DFT results

| Compound | Space group | Case | experiment | Method | Remark | Result |
|---|---|---|---|---|---|---|
| PdGa | #62 | with the lattice vectors of PdSn | - | HSE | without LO-TO splitting | highest Γ-point phonon frequency 137 cm⁻¹ |
| Cs<sub>2</sub>Ba<sub>2</sub>AsSb | #99 | - | - | PBEsol+D3 | doubtful | harmonic average of the effective mass of holes over crystal directions 1.117 mₑ |
| Al<sub>3</sub>GaS<sub>6</sub> | #1 | - | - | r²SCAN | - | volume 21.9 A^3/atom |
| AlPTe<sub>3</sub>Se | #1 | - | - | r²SCAN | - | volume 32.4 A^3/atom |
| BeZn<sub>3</sub>O<sub>4</sub> | #121 | 5 GPa | - | r2SCAN+D3(BJ)-ATM | - | theoretical minimum direct band gap 2.230 eV |
| Ta<sub>2</sub>Al | #194 | - | - | EAM (force field) | - | volume 17.8 A^3/atom |
| In<sub>4</sub>GaAs<sub>5</sub> | #44 | -3% [100] uniaxial strain | In0.8Ga0.2As (alloy, zinc blende, F-43m): band gap 0.52 eV (film, 300 K, photoluminescence) | r²SCAN | doubtful: the gap is so narrow that the bands may be crossed or inverted | theoretical energy gap 0.04 eV |
| Tl<sub>2</sub>MgF<sub>4</sub> | #139 | - | - | PET-MAD-S 1.6 (machine-learned potential) | - | min. optical phonon freq. at Γ (imag. as negative) 36.92 cm⁻¹ |
| W<sub>4</sub>SiC<sub>3</sub> | #42 | - | - | PET-MAD-S 1.6 (machine-learned potential) | - | bulk elastic modulus 321 GPa |
| Ga<sub>3</sub>AlSb<sub>3</sub>As | #8 | - | - | GGA-PBEsol | - | volume 27.1 A^3/atom |
| PtAg3 | Pm-3m | - | - | EAM (force field) | - | volume 15.9 A^3/atom |
| Ba<sub>3</sub>MgO | #221 | ε<sub>biax</sub> = +2% in the (001) plane | - | SCAN | - | volume 35.1 A^3/atom |